DFT results

Calculations on tetragonal CuBS2 [No. 122] with PBEsol yield an electron band mass of 0.44 m₀. With r2SCAN, we obtain for tetragonal FeCo2Al3 intermetallic [No. 139] a unit-cell parameter a of 3.999 Å, a lattice parameter c of 16.98 Å, a ρ of 6.229 g/cc and a mean nearest-neighbour (NN) spacing of 2.442 Å. With rev-vdW-DF2, we obtain for monoclinic CdClI [No. 11] a ΔH_f of -1.03 eV per atom. With PBEsol, we obtain for trigonal InAl3Sb3As [No. 156] a Hill shear modulus of 25.81 GPa, an isotropic Young's modulus in the Voigt–Reuss–Hill (VRH) scheme of 66.64 GPa, an elastic tensor component C11 of 89.15 GPa, an elastic tensor component C12 of 38.96 GPa, an elastic tensor component C13 of 28.14 GPa and an elastic tensor component C33 of 109.5 GPa. Calculations on orthorhombic VPt3 intermetallic [No. 59] with PET-OMat-S (machine-learned potential) yield a ΔH_f of -0.47 eV per atom. When VPt3 (I4/mmm) is measured, the formation enthalpy is -110 kJ/mol (direct synthesis calorimetry at 1473 K). With DD-r²SCANH, we obtain for monoclinic C18H14N2S4 [No. 14] a computed E_g (direct) of 4.068 eV. With HSE06, we obtain for LiCa2AgCl6 [R3] (at 0.5 GPa) a computed E_g (direct) of 5.322 eV and a median energy of optical excitations of 10.84 eV. Calculations on orthorhombic Ru4Cu intermetallic [No. 71] with r2SCAN yield a ρ of 11.70 g/cc, a mean nearest-neighbour (NN) spacing of 2.593 Å, a unit-cell parameter a of 2.692 Å, a length of lattice vector b of 3.726 Å, a lattice parameter c of 13.24 Å and an average nearest-neighbor distance at the 12-coordinate Cu site of 2.651 Å. With r2SCAN, we obtain for KYbBr3 [Pm-3m] (+1.5% biaxial strain in the (111) plane) (remark: doubtful: two programs disagree under PBEsol) an energy difference ΔE with respect to the unstrained lattice of 1.581 meV atom⁻¹. Calculations on trigonal SiSe2 [No. 164] (same cell size and shape as SiS2) with N12-SX yield a computed E_g (direct) of 2.093 eV. Calculations on tetragonal Cu3CS4 [No. 121] with PET-OMat-S (machine-learned potential) (remark: without LO-TO splitting) yield a top zone-centre optical mode of 592 1/cm. With DD-r²SCANH, we obtain for monoclinic C6H6N2O5 [No. 14] (at a pressure of 4 GPa) a computed energy band gap of 5.66 eV.